Within GGA-PBEsol, Mn4Fe3CoAl4 in I4mm is found to have a V/N of 11.4 Å3/atom.
Within HSE, Ir substituting for Ru in NaCa3RuO6 in R-3c (1 in 4) (remark: not the ground state; doubtful) is found to have a calculated max. energy gap near EF of 1.594 eV, a calculated HOMO-LUMO energy gap ΔEHL of 1.594 eV, a net spin magnetization integrated over the cell of 7 μB and a maximum local spin moment of 2.128 μB.
Zr₆Ga₂Al in P6̄2m was studied in r²SCAN+SOC, where its calculated band gap equals 0.00 eV.
A S(As) center in Cs₂In₂As₂O in C2/m (1-in-8 replacement) was studied in r²SCAN (remark: doubtful: the k-mesh, or the interpolation on it, may be too coarse), where its substitution energy equals -0.38 eV.
The (11-20) surface of BaRhTeO6 in P312 (7.8 Å film) was studied in MACE-MPA-0 (machine-learned potential), where its surface formation energy equals 0.96 J/m^2.
Within DFT-LDA, a neutral V(K) center (site 1 of 3) in K₃BiO₄ in P1̄ (32-atom cell, chemical potentials of the pure elements) (remark: doubtful: it includes the strain energy of another functional's geometry) is found to have a formation enthalpy of 4.60 eV.
Al4SeS5 in Cm was studied in DFT-LDA, where its V/N equals 19.4 Å3/atom.
Within GGA-PBEsol, a neutral O interstitial in Ti5NbAl6 in Immm (36-atom cell) is found to have a near-Fermi-level density of states (DOS, window half-width ≈ 0.4 eV) of 0.741 states/eV per atom.
HfZn₈ in I4/mmm was studied in MACE-MPA-0 (machine-learned potential), where its enthalpy of formation equals -0.08 eV per atom.
An Au(Ag) center in Pt₃Ag in P6̄m2 (1-in-9 replacement) was studied in r²SCAN, where its near-Fermi-level density of states (DOS, window half-width ≈ 0.4 eV) equals 1.044 states/eV per atom.
A Cd(Al) center in Rh₃Al in P4/mbm (1-in-8 replacement) was studied in r²SCAN, where its substitution energy equals 2.84 eV.
A neutral Caᵢ center in Ca₂Au₄InAl₃ in P4̄m2 (30-atom cell, chemical potentials of the pure elements) was studied in HSE (remark: doubtful: it includes the strain energy of another functional's geometry), where its formation enthalpy equals 2.21 eV.
A Si(In) center in KInO₂ in R3̄m (1-in-7 replacement) was studied in SevenNet-l3i5 (machine-learned potential), where its substitution energy equals -0.77 eV.
A Mo(Zr) center in CaZr₂Pd₉ in P4/mmm (1-in-4 replacement) was studied in GGA-PBEsol, where its substitution energy equals 3.14 eV.
KRhTe₂ in P3̄m1 was studied in r²SCAN, where its calculated lowest direct bandgap equals 1.102 eV.
The (110) face of RbNa₄I₅ in C2/m (8.8 Å thick film) was studied in GGA-PBEsol, where its electron affinity equals 2.41 eV.
Within DFT-LDA, Cd3Y3PtCu2 in P-62m (remark: doubtful: it includes the strain energy of another functional's geometry) is found to have an enthalpy of formation of -0.45 eV per atom.
Within PET-MAD-S 1.6 (machine-learned potential), PdAuSn₆Sb₂ in C2 is found to have a bulk modulus B of 52 GPa.
Hf5ZrRu6 in Cmmm was studied in GGA-PBEsol, where its lowest optical-branch frequency at the BZ center (negative for an imaginary mode) equals 92.18 cm-1.
Within HSE, Sc4CdGa11 in P4/mmm (middle pair) (remark: doubtful: it includes the strain energy of another functional's geometry) is found to have an energy change ΔE on forming the pair from isolated defects of 0.010 eV.
Al substituting for B in CuBSSe in I212121 (1 in 10) was studied in r²SCAN+rVV10, where its substitution energy equals -1.66 eV.
Within PET-OMat-S (machine-learned potential), Ba substituting for La in LaSc5Al4 in P4/mmm (1 in 4) is found to have a substitution energy of 1.04 eV.
Ba substituting for La (next to 2 Ge and 1 In) in La4InGe in P21/m (1 in 16) was studied in HSEsol, where its near-Fermi-level density of states (DOS, window half-width ≈ 0.4 eV) equals 0.823 states/eV per atom.
Within GGA-PBEsol, La₃Cu in P4/mmm is found to have a bulk modulus B of 33 GPa.
Within GGA-PBEsol, Fe₄Ni₅ in I4/mmm is found to have an enthalpy of formation of -0.03 eV per atom.
The (100) face of ZrRhAu in I4mm (8.5 Å thick film) was studied in r²SCAN+SOC (remark: doubtful: it includes the strain energy of another functional's geometry), where its surface formation energy equals 2.07 J/m^2.
The (100) face of Pd₈Te in I4/mmm (8.3 Å thick film) was studied in HSE, where its calculated band gap equals 0.00 eV.
Within r²SCAN, Hg substituting for In in Mg3La3AuIn2 in P31m (1 in 12) is found to have a cell length a of 7.771 Å, a lattice parameter c of 4.742 Å, a doped-site bond distance d_avg, averaged over the 9 nearest neighbours of 3.241 Å and a per-atom volume change ΔV/V0 of -0.373 %.
Within r²SCAN+D3(BJ), La2GeI2 in R-3m is found to have a cell length a of 4.475 Å and a lattice parameter c of 32.58 Å. In the lab, it shows a = 4.465, c = 32.591 Å (diffraction).
Within GGA-PBEsol, Fe6PdNi5 in Cmmm is found to have a near-Fermi-level density of states (DOS, window half-width ≈ 0.4 eV) of 0.792 states/eV per atom, a spin polarization near the Fermi level of -32.38 %, a GH of 99.69 GPa, a Hill-averaged Young's modulus of 258.1 GPa, a maximum local spin moment of 2.717 μB and a ν (Hill average) of 0.294.
Within HISS, the (110) face of Hg₂SSe in I4̄2d (10.6 Å thick film) is found to have an electron affinity of 4.77 eV.
Within DFT-LDA, the (101̄0) face of Y₄AuCu₂Zn in R3̄m (7.1 Å thick film) is found to have a work function of 3.36 eV.